Calculated properties

[PBEsol] ScAlO3 [Cm]: isotropic shear modulus μ (Hill approximation) = 55.72 GPa, Young's modulus (Voigt–Reuss–Hill average) = 150.0 GPa, Poisson's ratio (Voigt–Reuss–Hill average) = 0.346, polycrystalline longitudinal sound velocity = 7.968 km/s, shear sound speed (polycrystalline) = 3.863 km/s; vs lab value: ScAlO3 (Pnma): transverse speed of sound 4.86 km/s (polycrystal, bulk density 4.15 g/cm3); ScAlO3 (perovskite, Pnma): shear modulus 140 GPa (isotropic aggregate), longitudinal speed of sound 10.08 km/s (isotropic aggregate value)
[PBEsol] Ga2AlP2Sb [P3m1], on the lattice of Ga2AlAs2Sb: isotropic shear modulus μ (Hill approximation) = 36.50 GPa, Young's modulus (Voigt–Reuss–Hill average) = 87.62 GPa, elastic constant C11 = 100.4 GPa, elastic constant C12 = 26.78 GPa, elastic constant C13 = 17.84 GPa, elastic constant C33 = 112.9 GPa
[rVV10] rock-salt InN [Fm-3m]: isotropic shear modulus μ (Hill approximation) = 91.78 GPa, Young's modulus (Voigt–Reuss–Hill average) = 228.9 GPa, elastic constant C11 = 239.2 GPa, elastic constant C12 = 106.4 GPa, elastic constant C44 = 114.0 GPa, Poisson's ratio (Voigt–Reuss–Hill average) = 0.247
[PET-OMat-S (machine-learned potential)] rhombohedral TiCoAl₂ [No. 166]: isotropic shear modulus μ (Hill approximation) = 40.26 GPa, Young's modulus (Voigt–Reuss–Hill average) = 108.0 GPa, elastic constant C11 = 188.1 GPa, elastic constant C12 = 74.33 GPa, elastic constant C13 = 65.40 GPa, elastic constant C33 = 238.7 GPa
[SevenNet-0+D3(BJ) (machine-learned potential)] monoclinic ZrSiN₂O [No. 9]: isotropic shear modulus μ (Hill approximation) = 40.40 GPa, Young's modulus (Voigt–Reuss–Hill average) = 108.6 GPa, Poisson's ratio (Voigt–Reuss–Hill average) = 0.344, polycrystalline longitudinal sound velocity = 7.002 km/s, shear sound speed (polycrystalline) = 3.414 km/s, elastic Debye temperature θ_D = 456.5 K
[SevenNet-l3i5 (machine-learned potential)] tetragonal PbTiO₂Te [No. 99]: isotropic shear modulus μ (Hill approximation) = 21.57 GPa, Young's modulus (Voigt–Reuss–Hill average) = 58.49 GPa, elastic constant C11 = 129.8 GPa, elastic constant C12 = 68.95 GPa, elastic constant C13 = 46.64 GPa, elastic constant C33 = 69.02 GPa
[PBE+D3(BJ)] zinc-blende GaSb [F-43m]: isotropic shear modulus μ (Hill approximation) = 30.41 GPa, Young's modulus (Voigt–Reuss–Hill average) = 76.14 GPa, elastic constant C11 = 79.33 GPa, elastic constant C12 = 37.04 GPa, elastic constant C44 = 38.80 GPa, Poisson's ratio (Voigt–Reuss–Hill average) = 0.252; vs lab value: shear modulus 34.2 GPa (isotropic average of measured elastic constants), Young's modulus 76 GPa (cubic, 298 K), C11 88.5 GPa (ZnS type, single crystal, adiabatic), C12 40.4 GPa (single crystal, 298 K, adiabatic), C44 43.24 GPa (single crystal, 293 K, ultrasonic), Poisson's ratio 0.3 (sphalerite)
[SevenNet-0 (machine-learned potential)] monoclinic ScInO₃ [No. 12]: isotropic shear modulus μ (Hill approximation) = 31.36 GPa, Young's modulus (Voigt–Reuss–Hill average) = 87.23 GPa, Poisson's ratio (Voigt–Reuss–Hill average) = 0.391, polycrystalline longitudinal sound velocity = 5.754 km/s, shear sound speed (polycrystalline) = 2.437 km/s, elastic Debye temperature θ_D = 348.2 K
[LDA] cubic CaTiO3 [Pm-3m]: isotropic shear modulus μ (Hill approximation) = 116.8 GPa, Young's modulus (Voigt–Reuss–Hill average) = 294.7 GPa, elastic constant C11 = 400.7 GPa, elastic constant C12 = 108.1 GPa, elastic constant C44 = 100.5 GPa; vs lab value: CaTiO3 (perovskite, Pnma): shear modulus 104 GPa (isotropic aggregate value)
[r²SCAN] tetragonal hafnia: isotropic shear modulus μ (Hill approximation) = 64.39 GPa, Young's modulus (Voigt–Reuss–Hill average) = 174.7 GPa, relative energy vs. the Pca21 polymorph = 27.37 meV atom⁻¹, Poisson's ratio (Voigt–Reuss–Hill average) = 0.357; vs lab value: HfO2 (P21/c): shear modulus 109.2 GPa (powder, sonic resonance at room temperature); HfO2 (phase not stated): Young's modulus 220 GPa, Poisson's ratio 0.2
[PET-OMat-S (machine-learned potential)] orthorhombic ordered Mg₀.₅Hg₀.₅Se₀.₅Te₀.₅ [No. 25], on the lattice of CdHgSeTe: isotropic shear modulus μ (Hill approximation) = 13.81 GPa, Young's modulus (Voigt–Reuss–Hill average) = 36.13 GPa, Poisson's ratio (Voigt–Reuss–Hill average) = 0.308, polycrystalline longitudinal sound velocity = 3.048 km/s, shear sound speed (polycrystalline) = 1.606 km/s, elastic Debye temperature θ_D = 165.9 K
[PET-MAD-S 1.6 (machine-learned potential)] hexagonal YPb₂ [No. 191]: isotropic shear modulus μ (Hill approximation) = 9.36 GPa, Young's modulus (Voigt–Reuss–Hill average) = 26.59 GPa, elastic constant C11 = 78.49 GPa, elastic constant C12 = 68.42 GPa, elastic constant C13 = 38.01 GPa, elastic constant C33 = 70.28 GPa
[rSCAN] cubic lead hafnate [No. 221]: isotropic shear modulus μ (Hill approximation) = 97.42 GPa, Young's modulus (Voigt–Reuss–Hill average) = 248.7 GPa, elastic constant C11 = 359.7 GPa, elastic constant C12 = 98.13 GPa, elastic constant C44 = 79.88 GPa
[MACE-MPA-0 (machine-learned potential)] rhombohedral Al₄Ga₃As₇ [No. 160]: isotropic shear modulus μ (Hill approximation) = 34.51 GPa, Young's modulus (Voigt–Reuss–Hill average) = 89.95 GPa, elastic constant C11 = 131.8 GPa, elastic constant C12 = 53.76 GPa, elastic constant C13 = 43.99 GPa, elastic constant C33 = 138.6 GPa
[EAM (force field)] bcc iron: isotropic shear modulus μ (Hill approximation) = 80.38 GPa, Young's modulus (Voigt–Reuss–Hill average) = 207.7 GPa, elastic constant C11 = 227.7 GPa, elastic constant C12 = 135.8 GPa, elastic constant C44 = 116.8 GPa, Poisson's ratio (Voigt–Reuss–Hill average) = 0.292; vs lab value: shear modulus 80.26 GPa (298 K), Young's modulus 207 GPa (α, bcc, 298 K), C11 233 GPa (bcc, single crystal, 298 K), C12 141 GPa (α, single crystal), C44 116 GPa (α, 298 K), Poisson's ratio 0.28 (α, bcc)
[PBEsol] trigonal YLuO₃ [No. 156]: isotropic shear modulus μ (Hill approximation) = 50.11 GPa, Young's modulus (Voigt–Reuss–Hill average) = 136.1 GPa, elastic constant C11 = 272.3 GPa, elastic constant C12 = 159.7 GPa, elastic constant C13 = 106.2 GPa
[PBE] orthorhombic TiGeO₄ [No. 65]: isotropic shear modulus μ (Hill approximation) = 114.4 GPa, Young's modulus (Voigt–Reuss–Hill average) = 288.2 GPa, Poisson's ratio (Voigt–Reuss–Hill average) = 0.260, polycrystalline longitudinal sound velocity = 8.440 km/s, shear sound speed (polycrystalline) = 4.806 km/s
[MACE-MPA-0 (machine-learned potential)] orthorhombic SnPbGe₂ [No. 25]: isotropic shear modulus μ (Hill approximation) = 9.07 GPa, Young's modulus (Voigt–Reuss–Hill average) = 25.19 GPa, Poisson's ratio (Voigt–Reuss–Hill average) = 0.388, polycrystalline longitudinal sound velocity = 2.782 km/s, shear sound speed (polycrystalline) = 1.190 km/s, elastic Debye temperature θ_D = 128.1 K
[PET-MAD-S 1.6 (machine-learned potential)] cubic perovskite lead metastannate [No. 221]: isotropic shear modulus μ (Hill approximation) = 88.46 GPa, Young's modulus (Voigt–Reuss–Hill average) = 225.3 GPa, elastic constant C11 = 299.8 GPa, elastic constant C12 = 99.03 GPa, elastic constant C44 = 81.28 GPa
[PET-OMAD-S (machine-learned potential)] ScInAl2N4 [I-4]: isotropic shear modulus μ (Hill approximation) = 65.27 GPa, Young's modulus (Voigt–Reuss–Hill average) = 172.9 GPa, elastic constant C11 = 222.3 GPa, elastic constant C12 = 142.1 GPa, elastic constant C13 = 137.3 GPa, elastic constant C33 = 204.4 GPa
[PET-OMat-S (machine-learned potential)] rhombohedral NiCuAl₂ [No. 160]: isotropic shear modulus μ (Hill approximation) = 44.75 GPa, Young's modulus (Voigt–Reuss–Hill average) = 119.2 GPa, elastic constant C11 = 163.2 GPa, elastic constant C12 = 96.07 GPa, elastic constant C13 = 77.18 GPa, elastic constant C33 = 250.1 GPa
[PET-OMat-S (machine-learned potential)] rhombohedral Sc₂RuFeO₆ [No. 146]: isotropic shear modulus μ (Hill approximation) = 56.89 GPa, Young's modulus (Voigt–Reuss–Hill average) = 154.2 GPa, elastic constant C11 = 270.6 GPa, elastic constant C12 = 148.6 GPa, elastic constant C13 = 138.7 GPa, elastic constant C33 = 219.4 GPa
[rigid-ion Morse (force field)] ideal beta-cristobalite germania: isotropic shear modulus μ (Hill approximation) = 33.35 GPa, Young's modulus (Voigt–Reuss–Hill average) = 91.37 GPa, elastic constant C11 = 140.1 GPa, elastic constant C12 = 105.3 GPa, elastic constant C44 = 51.42 GPa; vs lab value: GeO2 (amorphous): shear modulus 18 GPa, Young's modulus 43.1 GPa
[MACE-MPA-0 (machine-learned potential)] monoclinic ordered Mg₀.₅Cd₀.₂₅Zn₀.₂₅O [No. 6]: isotropic shear modulus μ (Hill approximation) = 33.69 GPa, Young's modulus (Voigt–Reuss–Hill average) = 91.02 GPa, Poisson's ratio (Voigt–Reuss–Hill average) = 0.351, polycrystalline longitudinal sound velocity = 5.688 km/s, shear sound speed (polycrystalline) = 2.727 km/s, elastic Debye temperature θ_D = 385.3 K
[MACE-MPA-0 (machine-learned potential)] monoclinic Hf₄AuMgAl₆ [No. 12]: isotropic shear modulus μ (Hill approximation) = 82.24 GPa, Young's modulus (Voigt–Reuss–Hill average) = 204.9 GPa, Poisson's ratio (Voigt–Reuss–Hill average) = 0.246, polycrystalline longitudinal sound velocity = 5.358 km/s, shear sound speed (polycrystalline) = 3.111 km/s, elastic Debye temperature θ_D = 393.1 K
[CHGNet 0.3.0 (machine-learned potential)] palladium (Pd): isotropic shear modulus μ (Hill approximation) = 30.65 GPa, Young's modulus (Voigt–Reuss–Hill average) = 86.47 GPa, elastic constant C11 = 183.0 GPa, elastic constant C12 = 150.3 GPa, elastic constant C44 = 46.63 GPa, Poisson's ratio (Voigt–Reuss–Hill average) = 0.411; vs lab value: shear modulus 44 GPa (fcc), Young's modulus 123 GPa (polycrystal, conventional grain size), C11 234.1 GPa (fcc, 0 K), C12 177.1 GPa (single crystal, 293 K, ultrasonic), C44 71.6 GPa (single crystal, 298 K), Poisson's ratio 0.39 (fcc, 298 K, annealed)
[MACE-MPA-0 (machine-learned potential)] B2 nickel monoaluminide [No. 221]: isotropic shear modulus μ (Hill approximation) = 70.02 GPa, Young's modulus (Voigt–Reuss–Hill average) = 184.8 GPa, elastic constant C11 = 213.7 GPa, elastic constant C12 = 149.6 GPa, elastic constant C44 = 117.2 GPa, Poisson's ratio (Voigt–Reuss–Hill average) = 0.320; vs lab value: shear modulus 70 GPa (single crystal, aggregate average of measured single-crystal constants), Young's modulus 206 GPa (B2), C11 199 GPa, C12 143.2 GPa (B2), C44 116 GPa, Poisson's ratio 0.313 (polycrystal, 295 K)
[r²SCAN] ScGaO3 [R32]: isotropic shear modulus μ (Hill approximation) = 90.10 GPa, Young's modulus (Voigt–Reuss–Hill average) = 236.3 GPa, elastic constant C11 = 356.8 GPa, elastic constant C12 = 166.5 GPa, elastic constant C13 = 134.4 GPa
[EAM (force field)] monoclinic FeCo₂Pt [No. 8]: isotropic shear modulus μ (Hill approximation) = 44.21 GPa, Young's modulus (Voigt–Reuss–Hill average) = 122.6 GPa
[SevenNet-0 (machine-learned potential)] rhombohedral TiSn₃Se₈ [No. 166]: isotropic shear modulus μ (Hill approximation) = 11.20 GPa, Young's modulus (Voigt–Reuss–Hill average) = 29.22 GPa, elastic constant C11 = 43.68 GPa, elastic constant C12 = 18.11 GPa, elastic constant C13 = 14.12 GPa, elastic constant C33 = 44.26 GPa
[PET-OMat-S (machine-learned potential)] tetragonal tantalum tetratelluride (TaTe₄) [No. 124]: isotropic shear modulus μ (Hill approximation) = 11.48 GPa, Young's modulus (Voigt–Reuss–Hill average) = 30.60 GPa, elastic constant C11 = 39.74 GPa, elastic constant C12 = 32.43 GPa, elastic constant C13 = 6.81 GPa, elastic constant C33 = 111.8 GPa
[PBE] InAlN2 [P3m1], on the lattice of ScAlN2: isotropic shear modulus μ (Hill approximation) = 66.68 GPa, Young's modulus (Voigt–Reuss–Hill average) = 179.1 GPa, elastic constant C11 = 280.2 GPa, elastic constant C12 = 136.8 GPa, elastic constant C13 = 142.2 GPa